MnBi (P63/mmc): calculated and measured properties

### Formation energy
| source | value | notes |
|---|---|---|
| PBE | 0.213 eV/atom | calculated |
| MACE-MPA-0 (machine-learned potential) | 0.149 eV/atom | calculated |
| SevenNet-0 (machine-learned potential) | 0.2 eV/atom | calculated |
| WC | 0.279 eV/atom | calculated |
| lab | -19.7 kJ/mol, or -0.102 eV per atom | formation enthalpy |
| lab | -20.1 kJ/mol, or -0.104 eV/atom | formation enthalpy, NiAs type, 298 K |

### Density
| source | value | notes |
|---|---|---|
| PBEsol | 10.07 g/cm³ | calculated |
| PBE | 9.46 g/cm³ | calculated |
| lab | 8.8 g/cm³ | hexagonal |
| lab | 9040 kg/m³, or 9.04 g/cm³ | NiAs type |
| lab | 9.013 g/cm³ | low-temperature phase (LTP), calculated from unit cell |

### Net moment
| source | value | notes |
|---|---|---|
| PBEsol | 1.699 μB/atom | calculated |
| r2SCAN | 1.833 μB/atom | calculated |
| WC | 1.748 μB/atom | calculated |
| PBE | 1.73 μB/atom | calculated |
| LDA+SOC | 1.659 μB/atom | calculated |
| AM05 | 1.695 μB/atom | calculated |
| LAK | 1.906 μB/atom | calculated |
| MS2 | 1.782 μB/atom | calculated |
| revTPSS | 1.744 μB/atom | calculated |
| LDA (VWN) | 1.661 μB/atom | calculated |
| LDA | 1.615 μB/atom | calculated |
| rev-vdW-DF2 | 1.717 μB/atom | calculated |
| rVV10 | 1.722 μB/atom | calculated |
| lab | 1.98 μB | saturation moment per atom, low-temperature phase |
| lab | 1.92 μB | saturation moment per atom, NiAs type, low-temperature phase |
| lab | 2.05 μB/atom | at 5 K, by magnetometry, on a single crystal |
| lab | 1.9 μB | saturation moment per atom, low-temperature phase (LTP), low temperature, approximate, magnetometer |

### Band gap
| source | value | notes |
|---|---|---|
| r2SCAN | 0.00 eV | calculated |
| LDA | 0.00 eV | calculated |
| LDA+SOC | 0.00 eV | calculated |
| AM05 | 0.00 eV | calculated |
| PBE | 0.00 eV | calculated |
| rVV10 | 0.00 eV | calculated |
| PBEsol | 0.00 eV | calculated |
| rev-vdW-DF2 | 0.00 eV | calculated |
| LDA (VWN) | 0.00 eV | calculated |
| WC | 0.00 eV | calculated |
| MS2 | 0.00 eV | calculated |
| LAK | 0.00 eV | calculated |
| lab | 0 eV | low-temperature phase, NiAs type, metallic, no gap |

### Volume
| source | value | notes |
|---|---|---|
| SevenNet-l3i5 (machine-learned potential) | 23.31 Å³/atom | calculated |
| LDA | 20.55 Å³/atom | calculated |
| MACE-MPA-0 (machine-learned potential) | 22.64 Å³/atom | calculated |
| PET-OMat-S (machine-learned potential) | 23.16 Å³/atom | calculated |
| PBEsol | 21.75 Å³/atom | calculated |
| WC | 22.46 Å³/atom | calculated |
| PBE | 23.01 Å³/atom | calculated |
| AM05 | 21.74 Å³/atom | calculated |
| rVV10 | 23.69 Å³/atom | calculated |
| revTPSS | 22.18 Å³/atom | calculated |
| SevenNet-0 (machine-learned potential) | 23.19 Å³/atom | calculated |
| r2SCAN | 24.35 Å³/atom | calculated |
| lab | 24.50 Å³/atom | diffraction |

### Lattice constant c
| source | value | notes |
|---|---|---|
| PBE | 5.731 Å | calculated |
| LDA | 5.502 Å | calculated |
| PBEsol | 5.631 Å | calculated |
| lab | 6.112 Å | NiAs type |
| lab | 6.1 Å | NiAs type |
| lab | 6.15 Å | NiAs type |
| lab | 6.13 Å | pyrrhotite type |